First-principles data

Within GGA-PBEsol, trigonal AuAgCe2Ge2 [P3m1] is found to have a theoretical band gap of 0.00 eV.
Within HSE, Zr4Pt4SnGeSi2 [Pm] (-2.4% uniaxial strain along [001]) is found to have a theoretical band gap of 1.41 eV.
β-plumbous oxide (+2% [010] uniaxial strain) was studied in optB88-vdW, where its theoretical band gap equals 1.86 eV. Measurements on unstrained PbO (massicot (β), Pbcm) find a band gap of 2.8 eV (approximate value).
orthorhombic B5Al3PSb7 [Pmm2] was studied in HSE (remark: doubtful), where its theoretical band gap equals 0.38 eV.
trigonal Mn2N (dimanganese nitride) [P-31m] (magnetic ordering: UUD) was studied in mBEEF, where its theoretical band gap equals 0.00 eV.
Within HSE, Co3PdSe4S4 [C2/m] is found to have a theoretical band gap of 0.00 eV.
Within HSEsol, D022-MgAl3 [I4/mmm] is found to have a theoretical band gap of 0.00 eV.
Within rev-vdW-DF2, TaTe2 [P-6m2] is found to have a theoretical band gap of 0.00 eV. When TaTe2 (C2/m) is measured, the band gap is 0 eV (metallic, no gap).
montroydite (mercury monoxide) [Pnma] (under biaxial strain of -2.4% in the (010) plane, other dimensions fixed) was studied in r²SCAN+D3(BJ), where its theoretical band gap equals 1.42 eV. As measured, unstrained HgO (Pnma) has a band gap of 1.9 eV (powder).
Within rev-vdW-DF2, orthorhombic GaAlNBi [Pmn21] is found to have a theoretical band gap of 0.00 eV.
Within HSE, tetragonal CuRuMg2 [P4/mmm] (+1% (110) biaxial strain) is found to have a theoretical band gap of 0.00 eV.
Ba4N2HCl [R-3m] was studied in HSE, where its theoretical band gap equals 2.01 eV.
Within HSE06@PBE, monoclinic Al5Ga3As8 [Cm] (Cm ordering, 50% unlike pairs) is found to have a theoretical band gap of 1.80 eV.
trigonal Cr4V2C3N3 [P3m1] was studied in r²SCAN+rVV10, where its theoretical band gap equals 0.00 eV.
rhombohedral VZrHfSe6 [R3] (lattice fixed to that of HfZrVS6) was studied in vdW-DF-C09, where its theoretical band gap equals 0.00 eV.
Within LDA, tetragonal CuLiPb2S2F2 [P-4m2] (-3.6% (001) biaxial strain) is found to have a theoretical band gap of 0.88 eV.
Within PBEsol+DMFT, orthorhombic CoHfGe [Pnma] (under biaxial strain of +2.4% in the (001) plane, other dimensions fixed) is found to have a theoretical band gap of 0.00 eV.
Within GW (G₀W₀@PBE), trigonal AlBaGeH [P3m1] (remark: doubtful: the step to a band edge, which was taken from another method's bands, may not hold here) is found to have a theoretical band gap of 1.13 eV.
Within HSE, CaZnSeTe [R3m] is found to have a theoretical band gap of 1.08 eV.
Within GGA-PBEsol, PtNiGe2 [Pm] (+1.2% biaxial strain in the (100) plane) is found to have a theoretical band gap of 0.00 eV.
triclinic C6H12S2 [P-1] was studied in DD-RSH-CAM, where its theoretical band gap equals 5.42 eV.
monoclinic H2TeNF5 [P21] (P = 1.5 GPa) was studied in QSGW, where its theoretical band gap equals 7.43 eV.
scheelite-type barium molybdate(VI) [I41/a] was studied in TASK, where its theoretical band gap equals 5.04 eV. In the lab, it shows an optical gap of 4.43 eV (at an unstated temperature, by optical absorption, on a single crystal).
Within GW (G₀W₀@r²SCAN), SiGe [P-3m1] is found to have a theoretical band gap of 1.12 eV. When Si0.5Ge0.5 (alloy, amorphous) is measured, the optical gap is 1.43 eV (film, hydrogenated a-Si,Ge:H, about 50 at.% Ge, magnetron sputtered, Tauc plot).